rhombohedral Hf5Ga2C3 in #166
functional: r2SCAN+SOC
remark: doubtful: it includes the strain energy of another functional's geometry
ΔHf: -0.95 eV atom⁻¹

Si5GeSn4 in R3m
functional: MACE-MPA-0 (machine-learned potential)
elastic stiffness constant C44: 21.55 GPa
Poisson's ratio (Voigt–Reuss–Hill average): 0.341
empirical-model Hv: 3.570 GPa
polycrystalline longitudinal elastic wave velocity vl: 4.748 km s⁻¹
aggregate shear-wave velocity VS: 2.335 km s⁻¹
Debye temperature (elastic): 262.4 K

tetragonal Sb4AlN5 in #119
functional: PET-MAD-S 1.6 (machine-learned potential)
softest optical mode frequency at q = 0 (negative if unstable): -244.0 cm⁻¹

orthorhombic Ni3Pd in #69
functional: DFT (r2SCAN)
net spin moment: 0.68 μ_B/atom
measured: Ni0.75Pd0.25 (alloy, Fm-3m): saturation moment per atom 0.59 μB

3R-WS2 in #160, +3.6% shear strain between [11-20] and [1-100]
functional: HSEsol
theoretical smallest direct gap: 2.405 eV
measured: unstrained WS2 (3R, R3m): smallest direct gap 2.06 eV (77 K, A exciton transition energy, exciton binding not added)

tetragonal CrRh4 in #87, +1% uniaxial strain along [100], other dimensions held
functional: AM05+SOC
electronic density of states near the Fermi level (within about 0.2 eV): 1.139 states/eV per atom
maximum local spin moment: 1.981 Bohr magnetons
maximum on-site orbital magnetic moment (absolute value): 0.017 Bohr magnetons

rocksalt CdS in #225, +0.5% uniaxial strain along [111]
functional: PBEsol+D3
V/N: 19.4 Å^3/atom
measured: unstrained CdS (F-43m): volume 24.81 Å³/atom (diffraction)

FrScSe2 in P63/mmc
functional: PET-MAD-S 1.6 (machine-learned potential)
ΔHf: -1.75 eV atom⁻¹

orthorhombic Ge2N2O in #36, +2% uniaxial strain along [010]
functional: DFT (r2SCAN)
total (electronic + ionic) dielectric constant: 7.1

hexagonal diamond Sn in P63/mmc, -0.5% biaxial strain in the (0001) plane
functional: DFT (r2SCAN)
V/N: 35.1 Å^3/atom
measured: unstrained Sn (I41/amd): volume 27.05 Å³/atom (diffraction)

TiAg2 in P4/nmm
functional: optB88-vdW
electronic density of states near the Fermi level (within about 0.2 eV): 0.564 states/eV per atom

cubic LiBC4As4 in #215
functional: DFT (r2SCAN)
theoretical Eg: 2.83 eV

triclinic HfTa2Nb2 in #2
functional: PBEsol+DMFT
theoretical Eg: 0.00 eV

tetragonal BaLaAgO4 in #107
functional: DFT (PBEsol)
electronic density of states near the Fermi level (within about 0.2 eV): 0.242 states/eV per atom

Nb3N in P-6m2
functional: r2SCAN+SOC
ΔHf: -0.46 eV atom⁻¹

triclinic Cr4In in #2
functional: MACE-MPA-0 (machine-learned potential)
V/N: 13.7 Å^3/atom